Simulation summary

Within HSE12s, a two-dimensional structure of Te₂As₂S in #166 (2 layers) is found to have a calculated electronic band gap of 1.2 eV.
Within HSE06, AgPSe (100) in #62 (6.1 Å film) is found to have a calculated electronic band gap of 0.0 eV.
Within HSE06, HfFeGe in P4/nmm is found to have a calculated electronic band gap of 0.0 eV.
Pb₈Te (001) in #139 (7.5 Å film) was studied in HSEsol, where its calculated electronic band gap equals 0.0 eV.
The (010) surface of Ga3P2As in Cc (17.5 Å film) was studied in HSE06, where its calculated electronic band gap equals 1.7 eV.
Within HSE06, YIr₂P₂ (100) in #129 (8.2 Å film) is found to have a calculated electronic band gap of 0.0 eV.
InGa₂Al₃P₆ (100) in #5 (17.6 Å film) was studied in HSE06, where its calculated electronic band gap equals 1.9 eV.
A (001)-oriented film of Pt₆Cu₅Sb (about 12 Å thick (on the ordered crystal's own axes)) was studied in PBEsol, where its calculated electronic band gap equals 0.0 eV.
Al₂SiS (110) in #122 (7.8 Å film) was studied in PBEsol, where its calculated electronic band gap equals 0.7 eV.
RuIr₂Co in #139 was studied in HSE06, where its calculated electronic band gap equals 0.0 eV.
A two-dimensional structure of W₂S₃Se in #7 (2 layers) was studied in HSE06+D3, where its calculated electronic band gap equals 1.9 eV.
TiNi₃Zn₂ (101) in #123 (10.5 Å film) was studied in OFR2, where its calculated electronic band gap equals 0.0 eV.
Within HISS, UPtGa in #189 is found to have a calculated electronic band gap of 0.0 eV. Measurements on it find a band gap of 0 eV (ZrNiAl type, a metal, no gap).
The (001) surface plane of Rb (rubidium) in #139 (21.3 Å film) was studied in HISS, where its calculated electronic band gap equals 0.0 eV. As measured, bulk Rb (Im-3m) has a band gap of 0 eV (a metal, no gap).
The (0001) surface plane of La₂Se₃ (lanthanum(III) selenide) in #167 (13.0 Å film) was studied in HSE06, where its calculated electronic band gap equals 2.9 eV. Experiment gives bulk La2Se3 (I-43d) a band gap of 2.3 eV.
antifluorite lithium sulfide (110) in #225 (10.1 Å film) was studied in LDA (VWN), where its calculated electronic band gap equals 3.3 eV.